Q: What does DFT-r2SCAN give for ordered RhIn$_{0.2}$Ga$_{0.8}$ in P4/mmm?
A: The imaginary dielectric function ε$_{2}$ (interband only) at 3 eV is 12 and the imaginary dielectric function ε$_{2}$ (interband only) at 5 eV is 4.9.

Task: estimate the DFT-r2SCAN result for ordered Hf$_{0.5}$Ti$_{0.5}$O$_{2}$ in P-1.
Answer: elastic tensor component C$_{11}$ 366 GPa, elastic tensor component C$_{12}$ 146 GPa, elastic tensor component C$_{13}$ 143 GPa, elastic tensor component C$_{22}$ 354 GPa, elastic tensor component C$_{23}$ 96.6 GPa and elastic tensor component C$_{33}$ 286 GPa

Q: What does r2SCAN with spin–orbit coupling give for Zr6Mn7 in C2/m?
A: The magnetic anisotropy energy density is 0.28 MJ/m³, the MCA energy is 0.057 meV per magnetic atom, the magnetocrystalline anisotropy field μ₀H_A is 2.0 T, the magnetic hardness parameter is 1.71, the theoretical maximum energy product is 24 kJ/m³ and the spin magnetization μ₀M is 0.34 T.

Task: estimate the DFT-r2SCAN result for strontium magnesium tungsten oxide (Sr$_{2}$MgWO$_{6}$) in C2/m.
Answer: calculated band-gap energy 3.45 eV
Experiment gives Sr2MgWO6 (I4/m) a band gap of 3.6 eV (powder, diffuse reflectance).